Calculated properties

body-centered cubic Au by PW91 -> avg. Fermi velocity v<sub>F</sub> 14.20 10⁵ m/s, elastic constant C<sub>11</sub> 156.6 GPa, elastic constant C<sub>12</sub> 159.9 GPa, elastic constant C<sub>44</sub> 78.64 GPa
Ag (Fm-3m) by TPSS -> avg. Fermi velocity v<sub>F</sub> 14.28 10⁵ m/s, direction-averaged ω<sub>p</sub> 9.253 eV, ρ × λ (directional average) 8.338 10⁻¹⁶ Ω m²; vs experimental value: plasma energy = 9.01 eV (Drude fit by eye to infrared optical constants)
CoNiSnSi (P4mm), -1.5% biaxial strain in the (001) plane by DFT (r2SCAN) -> avg. Fermi velocity v<sub>F</sub> 3.637 10⁵ m/s, ΔE vs. the undeformed cell 3.218 meV atom⁻¹, mean in-plane stress σ<sub>∥</sub> (positive = tensile) -1.854 GPa
NbAl (Cmmm, No. 65) by rev-vdW-DF2 (remark: doubtful) -> avg. Fermi velocity v<sub>F</sub> 5.394 10⁵ m/s
PbSiCSn (Pmm2, No. 25), lattice parameters set to GeSiCSn values by rev-vdW-DF2 (remark: doubtful) -> avg. Fermi velocity v<sub>F</sub> 9.077 10⁵ m/s
Li2Pb (Fm-3m) by DFT (PBEsol) -> avg. Fermi velocity v<sub>F</sub> 6.657 10⁵ m/s, elastic constant C<sub>11</sub> 17.16 GPa, elastic constant C<sub>12</sub> 23.20 GPa, elastic constant C<sub>44</sub> -8.42 GPa, direction-averaged ω<sub>p</sub> 5.714 eV, ρ × λ (directional average) 10.63 10⁻¹⁶ Ω m²
L12 LiAu<sub>3</sub> by DFT (LDA) -> avg. Fermi velocity v<sub>F</sub> 8.096 10⁵ m/s
Cu2NCl (C2) by DFT (PBEsol) -> avg. Fermi velocity v<sub>F</sub> 2.260 10⁵ m/s
Ru2GeSi (P4/mmm), +2% biaxial strain in the (110) plane, other dimensions held by DFT (PBE) (remark: doubtful) -> avg. Fermi velocity v<sub>F</sub> 7.591 10⁵ m/s
FePtPdNi (Pmmm) by DFT (PBE) -> avg. Fermi velocity v<sub>F</sub> 3.328 10⁵ m/s, DOS spin polarization near E<sub>F</sub> -55.84 %, largest atomic spin magnetic moment 3.260 μ_B
In<sub>3</sub>Ga (Cmmm, No. 65) by DFT (r2SCAN) (remark: doubtful) -> avg. Fermi velocity v<sub>F</sub> 11.17 10⁵ m/s
Ca<sub>3</sub>Pb (Pm-3m, No. 221) by DFT (PBEsol) -> avg. Fermi velocity v<sub>F</sub> 2.458 10⁵ m/s
CuCl<sub>2</sub> (P4/mmm, No. 123) by DFT (LDA) -> avg. Fermi velocity v<sub>F</sub> 4.164 10⁵ m/s
Li<sub>2</sub>CdGe (Fm-3m, No. 225) by DFT (PBEsol) (remark: doubtful) -> avg. Fermi velocity v<sub>F</sub> 8.801 10⁵ m/s
RuAg<sub>2</sub> (Fm-3m, No. 225) by DFT (PBE) (remark: doubtful) -> avg. Fermi velocity v<sub>F</sub> 2.447 10⁵ m/s
LiAg<sub>2</sub>Tl (I4/mmm, No. 139) by DFT (PBEsol) (remark: doubtful) -> avg. Fermi velocity v<sub>F</sub> 10.67 10⁵ m/s
ZrTiSi2 (Cmmm) by DFT (PBEsol) (remark: doubtful) -> avg. Fermi velocity v<sub>F</sub> 4.067 10⁵ m/s
PdTeSe (P3m1), +3% biaxial strain in the (0001) plane by rSCAN (remark: doubtful) -> avg. Fermi velocity v<sub>F</sub> 5.814 10⁵ m/s
Heusler FeCo<sub>2</sub>In, under biaxial strain of +3% in the (001) plane by DFT (PBE) -> avg. Fermi velocity v<sub>F</sub> 4.526 10⁵ m/s, largest atomic spin magnetic moment 2.831 μ_B, ΔE vs. the undeformed cell 11.99 meV atom⁻¹, mean in-plane stress σ<sub>∥</sub> (positive = tensile) 4.933 GPa
TiTaRu<sub>2</sub> (P4/mmm, No. 123), +1% biaxial (001) strain at constant perpendicular cell length by DFT (PBE) -> avg. Fermi velocity v<sub>F</sub> 2.990 10⁵ m/s
HfMoSi (F-43m), on the lattice of HfCoSi by r²SCAN+rVV10 -> avg. Fermi velocity v<sub>F</sub> 2.818 10⁵ m/s
SnCuO2 (P4mm) by rVV10 -> avg. Fermi velocity v<sub>F</sub> 3.729 10⁵ m/s
B2 CoAl (Pm-3m, No. 221) by WC+SOC (remark: doubtful) -> avg. Fermi velocity v<sub>F</sub> 3.071 10⁵ m/s
OsPt2Ni (P4/mmm) by DFT (PBE) (remark: doubtful) -> avg. Fermi velocity v<sub>F</sub> 3.376 10⁵ m/s
L12 Ni<sub>3</sub>Si by DFT (LDA) -> avg. Fermi velocity v<sub>F</sub> 1.696 10⁵ m/s, G<sub>H</sub> 125.8 GPa, VRH Young's modulus 325.8 GPa, elastic constant C<sub>11</sub> 390.1 GPa, elastic constant C<sub>12</sub> 202.0 GPa, elastic constant C<sub>44</sub> 152.9 GPa; vs experimental value: Young's modulus = 139.3 GPa
HfWSbP (Imm2, No. 44), under biaxial strain of +1.2% in the (001) plane by DFT (PBEsol) (remark: doubtful) -> avg. Fermi velocity v<sub>F</sub> 3.831 10⁵ m/s
hcp Co (P63/mmc), started as P-3m1 by DFT (PBE) (remark: doubtful) -> avg. Fermi velocity v<sub>F</sub> 3.358 10⁵ m/s
ZrN (P6<sub>3</sub>/mmc, No. 194), -3% uniaxial deformation along [1-100], cell otherwise fixed by DFT (PBEsol) (remark: doubtful) -> avg. Fermi velocity v<sub>F</sub> 4.763 10⁵ m/s
ScBN<sub>2</sub> (P4/mmm, No. 123) by PW91 -> avg. Fermi velocity v<sub>F</sub> 4.536 10⁵ m/s
NbN (Fm-3m) by rev-vdW-DF2 -> avg. Fermi velocity v<sub>F</sub> 8.538 10⁵ m/s
TaVN<sub>2</sub> (P4/mmm, No. 123) by SCAN -> avg. Fermi velocity v<sub>F</sub> 5.080 10⁵ m/s
hcp Y (P6<sub>3</sub>/mmc, No. 194), under biaxial strain of -1.2% in the (0001) plane by DFT (PBE) (remark: doubtful) -> avg. Fermi velocity v<sub>F</sub> 2.468 10⁵ m/s